orthorhombic ZnNaGeF₇ (space group Ima2)
functional: HSE
computed smallest valence-to-conduction band separation at the same k-point: 6.92 eV
crystal density: 3.42 g/cc
decomposition energy ΔEd (compound minus competing phases): 14 meV per atom

magnesiochromite (magnesium chromite)
functional: r²SCAN
computed smallest valence-to-conduction band separation at the same k-point: 2.79 eV
observed: MgCr2O4 (Fd-3m): band gap 3.47 eV (nanostructure, UV-vis absorbance)

triclinic CuAgF₄ (space group P-1)
functional: r²SCAN
computed smallest valence-to-conduction band separation at the same k-point: 0.71 eV

trigonal GeMo₂Si₃N₈ (space group P3m1)
functional: HSE
computed smallest valence-to-conduction band separation at the same k-point: 2.08 eV

triclinic CsPSO₆ (space group P1)
functional: HSE
computed smallest valence-to-conduction band separation at the same k-point: 7.12 eV

orthorhombic InCl (indium monochloride) (space group Pnma)
functional: GGA-PBE
computed smallest valence-to-conduction band separation at the same k-point: 1.68 eV

tetragonal YbCl₂ (ytterbium dichloride) (space group P4₂/mnm)
functional: r²SCAN
computed smallest valence-to-conduction band separation at the same k-point: 1.12 eV

tetragonal AgBiSe₂O₈ (space group I-4)
functional: HSE
computed smallest valence-to-conduction band separation at the same k-point: 3.99 eV
computed Eg^SOC: 2.91 eV
crystal density: 6.43 g/cc
decomposition energy ΔEd (compound minus competing phases): 21 meV per atom

cubic PbPdCs (space group F-43m)
functional: r²SCAN
computed smallest valence-to-conduction band separation at the same k-point: 0.60 eV

layered antiperovskite Li₇O₂Br₃ (space group I4/mmm)
functional: HSE
computed smallest valence-to-conduction band separation at the same k-point: 6.22 eV

monoclinic BeGeN₂ (space group Cm)
functional: HSE
computed smallest valence-to-conduction band separation at the same k-point: 4.66 eV
crystal density: 4.97 g/cc
decomposition energy ΔEd (compound minus competing phases): 43 meV per atom
observed: BeGeN2 (Pmc21): band gap 4.9 eV (powder, diffuse reflectance)

rhombohedral LaSb₃F₁₂ (space group R3m)
functional: HSE
computed smallest valence-to-conduction band separation at the same k-point: 6.56 eV